DFT results

Task: estimate the LAK result for Ba2GdInSe5 (#36).
Answer: magnetic moment 0.78 μB/atom

Q: What does BEEF-vdW give for CeSn3 (#221) (remark: in its own antiferromagnetic order)?
A: The magnetic moment is 0.00 μB/atom.

Task: estimate the r²SCAN+D3 result for CeRu4Sb12 (#204) (remark: in its own antiferromagnetic order).
Answer: magnetic moment 0.00 μB/atom

Task: estimate the optB88-vdW result for spinel CdFe2O4 (Fd-3m) (remark: in its own antiferromagnetic order).
Answer: magnetic moment 0.00 μB/atom

Task: estimate the BLYP result for D03 Fe3Ga.
Answer: magnetic moment 1.60 μB/atom

Task: estimate the PBE0 result for Fe2P (P-62m) (remark: in its own antiferromagnetic order).
Answer: magnetic moment 0.00 μB/atom
In the lab, it shows a net moment of 0.98 μB/atom (by magnetisation measurements, on a single crystal).

Task: estimate the B3LYP result for orthorhombic Fe7C3 (#62) (remark: it relaxed far from the starting structure; in its own antiferromagnetic order).
Answer: magnetic moment 0.00 μB/atom

Task: estimate the HSE06 hybrid DFT result for Er-211 (Er-211) (remark: in its own antiferromagnetic order; 4f moments left out).
Answer: magnetic moment 0.00 μB/atom

Task: estimate the DFT-LDA result for La5Ge3 (#193).
Answer: magnetic moment 0.00 μB/atom

Task: estimate the r²SCAN+D3 result for Be3Mn4Si3O12S (P-43n) (remark: D3 may have made this false; in its own antiferromagnetic order).
Answer: magnetic moment 0.00 μB/atom

Q: What does r²SCAN+rVV10 give for Co2Al5 (#194)?
A: The magnetic moment is 0.00 μB/atom.

Task: estimate the B3LYP result for millerite (nickel sulphide) (#160).
Answer: magnetic moment 0.02 μB/atom

Q: What does BLYP give for spinel LiTi2O4?
A: The magnetic moment is 0.00 μB/atom.

Q: What does vdW-DF3-opt2 give for h-holmium manganite (remark: in its own antiferromagnetic order; 4f moments left out)?
A: The magnetic moment is 0.00 μB/atom.

Task: estimate the OFR2 result for tetragonal dimolybdenum nitride.
Answer: magnetic moment 0.00 μB/atom

Q: What does revPBE give for LuCo3 (#166)?
A: The magnetic moment is 0.94 μB/atom.

Q: What does LAK give for La5Si3 (#140)?
A: The magnetic moment is 0.11 μB/atom.

Q: What does HSE06+D3 give for YGa (#63)?
A: The magnetic moment is 0.09 μB/atom.

Q: What does r²SCANh give for cerium hexaboride (#221)?
A: The magnetic moment is 0.17 μB/atom.

Task: estimate the revTPSS result for Nd3Ni13B2 (#191) (remark: 4f moments left out).
Answer: magnetic moment 0.08 μB/atom
In the lab, Nd3Ni13B2 (phase not stated) shows a saturation moment per atom of 0.381 μB (4.2 K, at 9 T).

Q: What does vdW-DF-cx give for B2 zirconium cobalt?
A: The magnetic moment is 0.00 μB/atom.

Task: estimate the AM05 result for V2GeC (#194).
Answer: magnetic moment 0.00 μB/atom

Q: What does r²SCAN0 give for CuHg(SeO3)2 (#14) (remark: in its own antiferromagnetic order)?
A: The magnetic moment is 0.00 μB/atom.

Q: What does DFT-LDA give for Ba2Cu3O4Cl2 (#139)?
A: The magnetic moment is 0.06 μB/atom.